Computed values

Within GGA-PBEsol, Al₂GaN₃ [P6₃mc] (at p = 8 GPa) (remark: without LO-TO splitting) is found to have a maximum zone-center phonon frequency (no LO-TO splitting) of 872 cm^-1. Within PET-MAD-S 1.6 (machine-learned potential), PdInSn [P42/mmc] is found to have an elastic tensor component C44 of 28.81 GPa, a Poisson's ratio (Voigt–Reuss–Hill average) of 0.344, a longitudinal acoustic velocity (polycrystalline average) of 3.695 km s⁻¹, a speed of sound (shear waves, polycrystal) of 1.801 km s⁻¹ and a Debye temperature from elastic constants of 214.8 K. Ca₄AsSeSCl [I4̄m2] was studied in r2SCAN+D3(BJ) (remark: doubtful), where its electron effective mass m* equals 0.41 m_e. Within HSEsol, WP₂ [C2/m] (uniaxial strain ∥ [100]: -1.5%) is found to have a density of states within about 0.2 eV of the Fermi energy of 0.154 states/eV per atom, a strain-induced change in total energy of 4.574 meV per atom and a uniaxial stress (+ tensile, − compressive) of -6.954 GPa. PtEu₄ [P2/m] was studied in PET-OMat-S (machine-learned potential), where its ΔEf equals -0.46 eV per atom. Within r²SCAN, GeSi₆C [P3m1] ((0001) in-plane biaxial strain of +0.5%) is found to have a density of states within about 0.2 eV of the Fermi energy of 0.062 states/eV per atom, a strain-induced change in total energy of 0.624 meV per atom and a mean in-plane normal stress in the tension-positive convention of 1.132 GPa. CuCo [Pm3̄m] was studied in TM, where its total magnetic moment per atom equals 0.77 μ_B/atom. Within GAM, AgAsO₃ [C2/m] (remark: doubtful) is found to have a directionally averaged hole effective mass (harmonic mean) of 1.052 m_e. TiSrN₂ [R3̄m] was studied in PET-MAD-S 1.6 (machine-learned potential), where its lowest zone-center optical phonon frequency (negative if imaginary) equals -174.7 cm^-1. WHfS3Se [P3m1] was studied in HSE06, where its calculated Eg equals 0.00 eV. Within HSE06, La2CdO2 [Fmmm] is found to have an average volume per atom of 22.9 Å3/atom. GaNaGeO₄ [I4̄] was studied in PET-OMAD-S (machine-learned potential), where its arithmetic mean of the Voigt and Reuss shear moduli equals 20.75 GPa, its Young's modulus (Voigt–Reuss–Hill average) equals 54.12 GPa, its elastic tensor component C11 equals 85.90 GPa, its elastic tensor component C12 equals 33.00 GPa, its elastic tensor component C13 equals 38.54 GPa and its elastic tensor component C33 equals 45.35 GPa. Mg2PbS3 [P-3m1] (+1% biaxial strain in the (0001) plane) was studied in r²SCAN, where its average volume per atom equals 20.7 Å3/atom. Within HSE12s+SOC, WS₂O [P6/mmm] (remark: doubtful: the cell and its end members may not have kept one structure) is found to have a ΔH_mix relative to WO₃ (P6/mmm) and WS₃ (P6/mmm) of 10.57 meV per atom. In₂Ag₂Se₃S [Pm] (uniaxial strain ∥ [010]: +2%) was studied in HSE06, where its strain-induced change in total energy equals 1.400 meV per atom and its uniaxial stress (+ tensile, − compressive) equals 0.831 GPa. AuIrMoV [Pmmm] was studied in HSEsol, where its density of states within about 0.2 eV of the Fermi energy equals 0.408 states/eV per atom and its average Fermi velocity equals 5.733 10⁵ m/s. Al₂Ga₄P₃As₃ [P4̄m2] (uniaxial strain ∥ [100]: +4.5%) was studied in r²SCAN, where its εs equals 11.9. Within HSE06+D3, N [P6₃/mmc] (uniaxial strain ∥ [112̄0]: +3%) is found to have a calculated direct gap Eg,dir of 9.293 eV, a strain-induced change in total energy of -0.042 meV per atom and a uniaxial stress (+ tensile, − compressive) of 0.103 GPa. In experiments on N2 (Pa-3), the optical gap is 8.5 eV (film, 6 K, VUV absorption). Al₃GaNb₂ [R3̄m] (at p = 3 GPa) was studied in MACE-MPA-0 (machine-learned potential) (remark: without LO-TO splitting), where its maximum zone-center phonon frequency (no LO-TO splitting) equals 546 cm^-1. Within optB86b-vdW, zinc-blende GaSb [F-43m] (-2% biaxial strain in the (001) plane) (remark: without LO-TO splitting) is found to have a maximum zone-center phonon frequency (no LO-TO splitting) of 221 cm^-1. Experimentally, GaSb (F-43m) has a highest zone-centre phonon of 226 cm⁻¹ (by Raman scattering, on a bulk sample). AlGa₃In₃P₇ [R3m] was studied in GGA-PBEsol, where its elastic tensor component C13 equals 40.89 GPa, its elastic tensor component C33 equals 151.6 GPa, its elastic tensor component C44 equals 35.80 GPa, its Poisson's ratio (Voigt–Reuss–Hill average) equals 0.272, its Vickers hardness (empirical model) equals 6.136 GPa and its longitudinal acoustic velocity (polycrystalline average) equals 5.537 km s⁻¹. ZrLuYP₃ [Cmcm] was studied in LDA (remark: doubtful: it includes the strain energy of another functional's geometry), where its ΔEf equals -1.58 eV per atom. Within r2SCAN+D3(BJ), PtZrHfSe₆ [P3m1] (remark: without LO-TO splitting) is found to have a maximum zone-center phonon frequency (no LO-TO splitting) of 268 cm^-1. RuVGe [P6̄m2] was studied in SCAN, where its average volume per atom equals 13.8 Å3/atom.